Computed values

Y5AuTe4 (space group I4/m)
functional: r²SCAN+rVV10
remark: without scattering by electrons; metallic, and in good metals electrons carry most of the heat; the lattice part leaves out scattering by electrons, so may be too high
lattice thermal conductivity along a at 300 K by the Boltzmann equation in r2SCAN: 7.84 W/(m K)
lattice thermal conductivity along b at 300 K by the Boltzmann equation in r2SCAN: 7.84 W/(m K)
lattice thermal conductivity along c at 300 K by the Boltzmann equation in r2SCAN: 13.75 W/(m K)
mean lattice thermal conductivity with one isotope of each element at 300 K by the Boltzmann equation in r2SCAN: 9.97 W/(m K)
lattice thermal conductivity in its best direction at 300 K by the Boltzmann equation in r2SCAN: 13.75 W/(m K)

beta-W-type InNb3(310) slab
functional: r2SCAN
surface energy: 2.0 J/m²

strontium palladium silicide SrPd4Si2 (space group P42/mnm), (100) surface
functional: r2SCAN
surface energy: 1.1 J/m²

Sr4Se3S (space group R-3m)
functional: r2SCAN
shear modulus: 31 GPa
Young's modulus: 76 GPa

Y3GaO6 (space group Cmc21)
functional: r²SCAN for the defects, against the other code's G0W0 band edges
n-type doping limit below G0W0's conduction-band bottom: 0.91 eV

CdSbSe2Cl(101) slab (space group Pnma)
functional: r²SCAN+rVV10
ionization potential: 6.0 eV

HgCu2SiSe3S (space group Cm)
functional: r2SCAN
shear modulus: 27 GPa
Young's modulus: 71 GPa

Al2VO5 (space group Cmcm)
functional: r²SCAN+DMFT at 600 K with no U on the anions
remark: as a metal, which may be false
weight of the conductivity under 0.5 eV by DMFT, as a share of the bands': 8 %
daylight transmittance of a metal's 10 nm film by DMFT: 94 %
solar absorptance of a metal's flat surface by DMFT: 88 %
absorption coefficient at 633 nm by DMFT: 1.2 per μm
reflectance at 633 nm by DMFT: 12 %
gap of the paramagnet in DMFT's optics: 0.0 eV

Ca2Ru3CuGe4 (space group P-4m2)
functional: r2SCAN
remark: the magnetic order is undecided
largest atomic moment: 0.24 μB
magnetisation: 0.00 T
size of the spin polarisation at Fermi level: 0.00 %
lead of parallel spins over the best other order: -1 meV per magnetic atom

iron indium silicide Fe3InSi2 (space group P6/mmm), (20-21) surface
functional: r2SCAN
surface energy: 1.6 J/m²

thallium niobium selenide Tl3NbSe4 (space group I-43m)
functional: HSE06
birefringence at 193 nm on HSE06's bands: 0.000
refractive index at 193 nm on HSE06's bands: 1.65

scandium aluminum oxide Sc3AlO6 (space group R-3)
functional: r²SCAN0, of the electrons alone, at long wavelengths
birefringence: 0.014
refractive index: 1.895

sodium gallium telluride NaGaTe2 (space group I4/mcm)
functional: r2SCAN
electronic permittivity by r2SCAN: 8.06

barium nickel uranium oxide Ba2NiUO6 (space group Fm-3m)
functional: r²SCAN+U
bulk modulus: 125 GPa

anti-Th3P4-type Nd4Sb3(411) slab
functional: r²SCAN+rVV10
surface energy: 1.1 J/m²

Mg-Au-Sn compound Mg7Au2Sn (space group R-3m)
functional: r2SCAN
formation energy: -0.2 eV per atom

Hf2AsTe2 (space group R-3m)
functional: r2SCAN
density: 8.52 g/cm³
energy above competing phases: -3 meV/atom
cohesive energy: 5.09 eV/atom
states at Fermi level: 0.29 per eV per atom

Zr2AlC MAX phase (space group P63/mmc)
functional: r2SCAN
shear modulus: 98 GPa
Young's modulus: 236 GPa

AlN (space group F-43m)
functional: a calculation of effective masses (r²SCAN on HSE06's structure, without spin-orbit coupling)
remark: or more
electrons' least distance to the next band, among the states near their edge: 5.00 eV
electrons' distance to the next band at their edge: 5.00 eV

beta-As2Te3 (space group R-3m)
functional: perturbation theory (r²SCAN)
electronic permittivity, as AMSET was given it: 49.4

vanadium molybdenum carbide VMo2C2 (space group R-3m)
functional: r2SCAN
resistivity at 300 K of a square wire 8 nm wide in r2SCAN, with any correction for spin-orbit coupling: 32.3 μΩ cm
Drude lifetime of the electrons at 300 K in r2SCAN, with any correction for spin-orbit coupling: 6.3 fs
phonon-limited resistivity at 77 K by Ziman's formula in r2SCAN, with any correction for spin-orbit coupling: 3.21 μΩ cm
plasma energy in r2SCAN, with any correction for spin-orbit coupling: 5.14 eV
rise of the phonon-limited resistivity with temperature at 300 K in r2SCAN, with any correction for spin-orbit coupling: 0.409 % per K
ratio of the highest to the lowest resistivity by direction in r2SCAN, with any correction for spin-orbit coupling: 2.08

manganese iron germanide Mn3FeGe2 (space group Ibam), (010) surface
functional: r²SCAN+rVV10
surface energy: 1.2 J/m²

Gd3NSe3 (space group Pnma)
functional: HSE06
calculated band gap: 1.9 eV

BaAg2Sn2 (space group I4/mmm), (102) surface
functional: r²SCAN+rVV10
work function: 3.5 eV

CuAu-type GaInAs2
functional: r²SCAN+rVV10
lowest frequency by r2SCAN with dispersion forces among the optical phonons at the zone's centre and the waves that double the cell: 45 cm⁻¹

hafnium zirconium carbide HfZr5C4 (space group C2/m)
functional: r2SCAN
shear modulus: 103 GPa
Young's modulus: 256 GPa

ScMoO4 (space group P-1)
functional: r²SCAN with independent particles and HSE06's gap
spread of the onset of absorption between polarisations: 0.19 eV
electronic permittivity by independent particles: 6.61
limiting solar efficiency of a film 500 nm thick: 24.2 %
absorption coefficient at 589 nm: 5.30 per μm

hexagonal WSi2
functional: PBEsol
volume: 13 Å³ per atom
expt.: WSi2 (I4/mmm): volume 13.48 Å³/atom (diffraction)

scandium gallium telluride ScGa2Te4 (space group R-3m)
functional: r²SCAN+rVV10
volume: 31 Å³ per atom

Na3CuO2 (space group Ibam)
functional: r2SCAN
bulk modulus: 57 GPa

Sr3IrC3N3 (space group P63/m)
functional: Boltzmann equation in r²SCAN
share of the lattice thermal conductivity that is tunnelling between modes at 300 K by the Boltzmann equation in r2SCAN: 9.08 %
ratio of the best direction's lattice thermal conductivity to the worst's at 300 K by the Boltzmann equation in r2SCAN: 1.99
lattice thermal conductivity in its worst direction at 300 K by the Boltzmann equation in r2SCAN: 1.61 W/(m K)
mean width of the phonons, as a share of their frequency, at 300 K by the Boltzmann equation in r2SCAN: 3.78 %
mean lattice thermal conductivity at 300 K by the Boltzmann equation in r2SCAN: 2.14 W/(m K)

Cs-Ag-Cd compound Cs2AgCd (space group R3m)
functional: PBEsol
resistivity at 300 K: 27 μΩ cm